Computed values

Task: estimate the DFT-HSE06 result for the tetragonal BiAgBa (100) surface (P4/nmm, no. 129) (10.0 Å film).
Answer: theoretical minimum vertical band gap 0.437 eV

Task: estimate the DFT-HSE06 result for the orthorhombic TaLaN2O (010) surface (Pbcm, no. 57) (5.6 Å film).
Answer: theoretical minimum vertical band gap 3.347 eV
Experiment gives bulk TaLaN2O (alloy, Imma) a band gap of 2.0 eV (optical measurement).

Q: What does DFT-r2SCAN give for the cubic ZrRb2Br6 (111) surface (Fm-3m, no. 225) (6.1 Å film)?
A: The theoretical minimum vertical band gap is 3.325 eV.

Q: What does r2SCAN+D3(BJ) give for a sheet of BiTe2 (C2/m) (3 layers)?
A: The theoretical minimum vertical band gap is 0.727 eV.

Q: What does HISS give for the o-hafnium(IV) oxide (110) surface (Pca21, no. 29) (7.2 Å film)?
A: The theoretical minimum vertical band gap is 6.049 eV.
In the lab, bulk HfO2 (phase not stated) shows a smallest direct gap of 5.9 eV.

Task: estimate the DFT-HSE06 result for monoclinic ScNaGe2O6 (C2/c, no. 15).
Answer: theoretical minimum vertical band gap 5.686 eV

Task: estimate the HISS result for the hexagonal RuBa3N3 (0001) surface (P63/m, no. 176) (10.9 Å film) (remark: doubtful: the gap is so narrow that the bands may be crossed or inverted).
Answer: theoretical minimum vertical band gap 0.058 eV

Q: What does DFT-HSE06 give for the double perovskite CaHe2ZrF6 (110) surface (6.0 Å film)?
A: The theoretical minimum vertical band gap is 8.834 eV.

Task: estimate the DFT-r2SCAN result for MgZnS2 (Pmc21).
Answer: theoretical minimum vertical band gap 3.321 eV

Task: estimate the HSE12 result for the (100) surface of CuAl2AsSe2 (I-4m2) (3.9 Å film).
Answer: theoretical minimum vertical band gap 2.129 eV

Q: What does DFT-r2SCAN give for the wolframite-type magnesium molybdate (010) surface (5.7 Å film)?
A: The theoretical minimum vertical band gap is 3.543 eV.
In experiments on bulk MgMoO4 (C2/m), the band gap is 4.97 eV (single crystal, optical absorption edge).

Task: estimate the DFT-PBEsol result for the tetragonal AlIn2ScN4 (100) surface (I-4, no. 82) (9.6 Å film).
Answer: theoretical minimum vertical band gap 0.302 eV

Q: What does DFT-HSE06 give for the hexagonal AuSrAs (11-20) surface (P-6m2, no. 187) (8.8 Å film)?
A: The theoretical minimum vertical band gap is 0.384 eV.

Q: What does mTASK give for the (110) surface of Cs2KInCl6 (Fm-3m) (15.4 Å film)?
A: The theoretical minimum vertical band gap is 5.484 eV.

Q: What does DFT-HSE06 give for orthorhombic TlGeI3 (Pnma, no. 62)?
A: The theoretical minimum vertical band gap is 2.722 eV.

Task: estimate the DFT (LDA) result for the (110) surface of SnGe5 (Cmc21) (12.3 Å film, hydrogen-capped).
Answer: theoretical minimum vertical band gap 0.783 eV

Q: What does HSEsol give for the monoclinic HfCu2Rb2Te4 (110) surface (C2/m, no. 12) (11.9 Å film)?
A: The theoretical minimum vertical band gap is 1.260 eV.

Task: estimate the r2SCAN+rVV10 result for the tetragonal CdRb2F4 (001) surface (I4/mmm, no. 139) (20.7 Å film).
Answer: theoretical minimum vertical band gap 5.439 eV

Q: What does HISS give for monoclinic Ge2Si5 (C2/m, no. 12)?
A: The theoretical minimum vertical band gap is 1.481 eV.

Task: estimate the DFT-HSE06 result for the tetragonal Zn3BeTe4 (100) surface (I-42m, no. 121) (6.0 Å film).
Answer: theoretical minimum vertical band gap 1.373 eV

Task: estimate the HISS result for tetragonal AlGa2NP2 (I-4m2, no. 119).
Answer: theoretical minimum vertical band gap 1.904 eV

Task: estimate the DFT-r2SCAN result for the (11-20) surface of MgCd3STe3 (P3m1) (8.9 Å film).
Answer: theoretical minimum vertical band gap 2.230 eV

Task: estimate the HSE03+SOC result for a freestanding sheet of trigonal GeTe (germanium(II) telluride) (P3m1, no. 156) (2 layers).
Answer: theoretical minimum vertical band gap 1.752 eV

Task: estimate the DFT-HSE06 result for CsI2Br (Pnma).
Answer: theoretical minimum vertical band gap 3.055 eV